DFT results

Al5NiTi2 (P2), pressure: 4 GPa by PBEsol -> a-axis lattice constant 4.679 Å, b-axis length 5.489 Å, length of lattice vector c 4.748 Å, D_calc 4.128 g cm⁻³, average nearest-neighbour interatomic distance 2.639 Å, shortest Ti–neighbor distance in the first coordination shell 2.620 Å
CuAgS (Cmcm), uniaxial strain ∥ [100]: +2.4%, transverse dimensions constant by HSEsol -> computed minimum vertical band gap 1.263 eV [experiment: unstrained CuAgS (room-temperature orthorhombic (beta), Cmc21): band gap = 0.9 eV (optical diffuse reflectance)]
NiRuGe2 (P2_1/m) by LDA -> density of states within about 0.2 eV of the Fermi energy 0.411 states/eV per atom
Ni3Co2Fe (P2/m), +1.5% (001) biaxial strain by LDA -> a-axis lattice constant 4.316 Å, b-axis length 2.445 Å, length of lattice vector c 5.903 Å, D_calc 9.330 g cm⁻³, average nearest-neighbour interatomic distance 2.400 Å, shortest Co–neighbor distance in the first coordination shell 2.398 Å
AuI (P4_2/ncm), +3% (001) biaxial strain by PET-OMat-S+D3(BJ) (machine-learned potential) -> volume 32.1 Å³ per atom [experiment: unstrained AuI (P42/ncm): volume = 32.48 Å³/atom (diffraction)]
Al2PAs (P-4m2), ordered, space group P-4m2, 22% unlike pairs by PET-OMAD-S (machine-learned potential) -> volume 21.6 Å³ per atom
Li2PtMnF7 (Imma) by PBE+U -> E_f -2.43 eV/atom
Sn2Cu2AuAg3 (Amm2), pressure: 10 GPa by PBE -> volume 16.5 Å³ per atom